First-principles data

When Ag4Ti2SeSTe4 (space group Cm) is calculated with DFT-HSE06, the electron effective mass m* is 0.76 m_0.

We ran DFT-HSE06 on radium sulfide (RaS) (space group #194) and found that its atomic volume is 35.3 Å³/atom.

When PbHgSTe (space group #25) is calculated with PBEsol+D3(BJ) (remark: doubtful: it includes the strain energy of another functional's geometry), the enthalpy of formation is -0.13 eV per atom.

We ran sX-LDA on Ge₂Si (space group #141) (+1% biaxial strain in the (110) plane) and found that its calculated band gap Eg is 0.54 eV.

When CuGaSn intermetallic (space group #216) is calculated with DFT-r2SCAN, the electronic DOS in a window of about ±0.2 eV centered on the Fermi energy is 0.336 states/eV per atom, the average Fermi velocity is 11.92 10⁵ m/s, the isotropic shear modulus μ (Hill approximation) is 25.20 GPa, the isotropic Young's modulus in the Voigt–Reuss–Hill (VRH) scheme is 68.26 GPa, the stiffness matrix element C11 is 110.1 GPa and the stiffness matrix element C12 is 62.06 GPa.

We ran HSEsol on BaCa₄Cd intermetallic (space group #123) (-1.5% biaxial strain in the (001) plane) and found that its calculated band gap Eg is 0.00 eV.

We ran DFT-PBEsol on Sr₂Li₂CoO₂S₂ (space group #139) and found that its atomic volume is 15.4 Å³/atom.

When Sn3TeSe8 (space group R-3m) is calculated with HSE06+D3(BJ), the stiffness matrix element C44 is 12.87 GPa and the VRH Poisson's ratio is 0.262.

We ran DFT-PBEsol on CaZn3Ge (space group P4mm) and found that its atomic volume is 18.2 Å³/atom.

When V₃Ir₅ intermetallic (space group #38) is calculated with DFT-HSE06, the lowest zone-centre optic mode frequency (negative when imaginary) is 91.19 cm^-1.

We ran DFT-PBEsol on Cd5HgSe3Te3 (space group P3m1) and found that its bulk modulus B is 45 GPa.

When molybdenum arsenide (MoAs₂) (space group #12) (-0.8% biaxial strain in the (001) plane) is calculated with DFT-PBEsol, the electronic DOS in a window of about ±0.2 eV centered on the Fermi energy is 0.330 states/eV per atom, the E(ε) − E(0) is 2.018 meV per atom and the mean in-plane stress (negative in compression) is -2.537 GPa.

When Au₃Cu₅ intermetallic (space group #65) is calculated with EAM (force field), the atomic volume is 13.5 Å³/atom.

We ran optB88-vdW on rock-salt InAs (-3% uniaxial strain along [110]) and found that its atomic volume is 24.1 Å³/atom. In experiments on unstrained InAs (F-43m), the volume is 27.79 Å³/atom (diffraction).

When Sn2OF2 (space group C2/m) is calculated with HSE06+BSE, the real part of the complex refractive index at 589 nm with excitonic effects is 2.565.

When ZrMg2Ga (space group I4/mmm) (on the lattice of ZrIn2Ga) is calculated with DFT-PBEsol, the calculated band gap Eg is 0.00 eV.